SnGe (P63/mmc); GFN1-xTB (tight binding) (remark: doubtful: it relaxed to a cell whose proportions differ from the given one's by over 8%); bulk modulus B: 98 GPa
tetragonal scandium indium nitride (ScInN2) (P4/mmm); r²SCAN; bulk modulus B: 198 GPa
HfZr2TiN4 (Pmm2); SevenNet-l3i5 (machine-learned potential); bulk modulus B: 251 GPa
hexagonal AlB5P6 (P-6m2); GFN1-xTB (tight binding); bulk modulus B: 62 GPa
fluorite-type Al2Cu (Fm-3m); PBEsol; bulk modulus B: 103 GPa [experiment: Al2Cu (I4/mcm): bulk modulus = 113.4 GPa (4.2 K, ultrasonic pulse-echo)]
orthorhombic intermetallic CuCoAl (Pmmm); PET-OMat-S (machine-learned potential); bulk modulus B: 122 GPa
trigonal MoNbCN (P3m1); PET-OMAD-S (machine-learned potential); bulk modulus B: 317 GPa
wurtzite gallium(III) arsenide (P6_3mc); PBE+D3(BJ); bulk modulus B: 68 GPa [experiment: GaAs (F-43m): bulk modulus = 75.4 GPa (298 K, adiabatic)]